Calculated properties

[HSE06] Sn₂Ag₂YCa (P-3m1, #164): DOS within ~0.2 eV of E_F = 0.365 states/eV per atom
[PBEsol] orthorhombic Cr₃C₂, at 3 GPa: calculated bandgap = 0.00 eV; vs experimental value: Cr3C2 (Pnma) at ambient pressure: band gap = 0 eV (metallic, no gap)
[vdW-DF-cx] ScOF (Pmmn): volume = 11.7 Å3/atom; vs experimental value: ScOF (P21/c): volume = 11.46 Å³/atom (diffraction)
[r2SCAN] Al₇MgCaSr (P-4m2, #115), at 6 GPa: volume = 20.3 Å3/atom
[PBEsol] PdTa₅ (P4/mmm, #123): volume = 17.2 Å3/atom
[SCAN+rVV10] SrCF (C2/m, #12), -4.5% biaxial strain in the (001) plane: electron band mass = 0.86 mₑ
[HSE06] CrLiRbO₄ (P31c, #159): calculated bandgap = 4.51 eV
[PET-OMat-S (machine-learned potential)] TiNi (P31m, #157), at 8 GPa: volume = 12.9 Å3/atom; vs experimental value: TiNi (P21/m) at ambient pressure: volume = 13.69 Å³/atom (diffraction)
[PBEsol] Fe4Ir2GaSn (P-4m2): calculated bandgap = 0.00 eV
[revTPSS] Sn2Si2CGe3 (Cmm2), +3% shear strain between [001] and [010]: DOS within ~0.2 eV of E_F = 0.173 states/eV per atom
[HSE06+D3(BJ)] Ag₂S₃ (R-3m, #166): calculated bandgap = 0.00 eV
[revTPSS] cubic VSrO₃, +4.5% shear strain between [110] and [001] (remark: doubtful: the k-mesh, or the interpolation on it, may be too coarse): magnetic moment = 0.07 μB per atom
[r2SCAN] BaPt3Si (P4/nmm): DOS within ~0.2 eV of E_F = 0.216 states/eV per atom, Hill-averaged shear modulus G_H = 49.59 GPa, Young's modulus (Voigt–Reuss–Hill average) = 131.5 GPa, second-order elastic constant C11 = 185.6 GPa, second-order elastic constant C12 = 72.38 GPa, second-order elastic constant C13 = 109.7 GPa
[r2SCAN] ScPt5Sb (P4/mmm): volume = 17.3 Å3/atom
[PBEsol] ordered CdAlSi₀.₅Ge₀.₅O₄F (C2, #5), -0.8% uniaxial strain along [010]: volume = 10.9 Å3/atom
[r²SCAN+SOC] Pb₇Nb₁₀ (P-31m, #162): formation energy from the elements = 0.21 eV atom⁻¹